Ga4AlP3Sb2 (R3m) was studied in DFT-r2SCAN, where its mean atomic volume equals 23.6 Å^3/atom. ZnAl2SnAs4 (I-42m) was studied in DFT-PBEsol, where its lowest optical phonon frequency at Γ (imaginary shown as negative) equals 74.29 cm-1. Within DFT-HSE06, NbWSi (Pnma) is found to have a bulk elastic modulus of 247 GPa. Ti₃Rh (Pm3̄m) (at the lattice parameters of RhAl₃) was studied in DFT (LDA), where its electronic density of states near the Fermi level (within about 0.2 eV) equals 1.695 states/eV per atom and its mean Fermi speed equals 2.904 10⁵ m/s. Within HLE17, Li2MgTiSe4 (I-4) (remark: doubtful) is found to have a harmonic average of the effective mass of holes over crystal directions of 1.673 mₑ. InGaBr6 (C2) was studied in rVV10, where its E_form equals -1.04 eV atom⁻¹. Within TM, AlZnAgSc (F4̄3m) is found to have an E_form of -0.30 eV atom⁻¹. Within PET-MAD-S 1.6 (machine-learned potential), Al₃GaN₃Sb (Cm) is found to have a polycrystalline shear modulus in the Voigt-Reuss-Hill approximation of 41.07 GPa, an E_VRH of 107.0 GPa, a Voigt-Reuss-Hill Poisson ratio ν_VRH of 0.303, a longitudinal sound velocity v_l (polycrystalline) of 5.957 km s⁻¹, a transverse sound velocity v_t of the polycrystalline aggregate of 3.168 km s⁻¹ and a Debye temperature from elastic constants of 418.7 K. Within WC, LuLaCa₂ (P4mm) is found to have a mean atomic volume of 35.1 Å^3/atom. Within DFT-HSE06, AlGeTe3 (P-31m) is found to have a calculated electronic band gap of 1.66 eV. Ga3AlPAs3 (P3m1) was studied in SevenNet-l3i5 (machine-learned potential) (remark: without LO-TO splitting), where its maximum zone-center phonon frequency (no LO-TO splitting) equals 341 cm-1. Within optPBE-vdW, ordered W₀.₅Mo₀.₅Se₂ (Cm) (at 2 GPa) is found to have a mean atomic volume of 20.6 Å^3/atom. Within MN15, Zn₃CdTe₂Se₂ (Pmm2) (remark: doubtful: it includes the strain energy of another functional's geometry) is found to have an enthalpy of mixing ΔH_mix from the Pmm2 end members CdZn₃Se₄ and CdZn₃Te₄ of 18.14 meV atom⁻¹. Within TASK, Cd₅SSe₂Te₂ (R3m) is found to have an electronic density of states near the Fermi level (within about 0.2 eV) of 0.114 states/eV per atom. TlRb₂CsCl₄ (I4/mmm) was studied in DFT-r2SCAN (remark: doubtful: the cell and its end members may not have kept one structure), where its enthalpy of mixing ΔH_mix from the I4/mmm end members Rb₃TlCl₄ and Cs₃TlCl₄ equals 5.177 meV atom⁻¹. η-Sn₄Au (Ccce) (-3% uniaxial deformation along [100]) was studied in r2SCAN+rVV10, where its electronic density of states near the Fermi level (within about 0.2 eV) equals 0.396 states/eV per atom. Al₂In₂Sc₃N₇ (R3̄m) ((0001) in-plane biaxial strain of +2%) was studied in DFT-r2SCAN (remark: without LO-TO splitting), where its maximum zone-center phonon frequency (no LO-TO splitting) equals 685 cm-1. ordered Mg₀.₇₅Zn₀.₂₅O (R3̄m) (-1% uniaxial deformation along [0001]) was studied in PET-OMat-S (machine-learned potential), where its strain energy per atom equals 0.910 meV atom⁻¹ and its uniaxial stress (tension positive) equals -2.949 GPa. calcium dibromide (Fm3̄m) was studied in DFT-r2SCAN, where its mean atomic volume equals 30.2 Å^3/atom. Measurements on CaBr2 (Pnnm) find a volume of 32.74 Å³/atom (diffraction). Within PET-MAD-S 1.6 (machine-learned potential), Zn₄AgInY₆ (I4/mmm) is found to have an E_form of -0.44 eV atom⁻¹. Within AM05, WLiRbO₄ (I4̄) is found to have an E_form of -2.29 eV atom⁻¹. Within LAK, CdAs₂PbO₆ (R3) (remark: doubtful: it includes the strain energy of another functional's geometry) is found to have an E_form of -1.27 eV atom⁻¹. SrB₂PtO₆ (R3̄) (at 6 GPa) was studied in DFT-r2SCAN, where its calculated electronic band gap equals 2.79 eV. ordered Sn₀.₄₃₇₅Si₀.₅₆₂₅ (R3m) (at the lattice parameters of Ge₇Si₉) was studied in DFT-r2SCAN, where its ⟨d_NN⟩ equals 2.351 Å and its ⟨d_NN⟩ (Sn site, 4-fold coordination) equals 2.515 Å.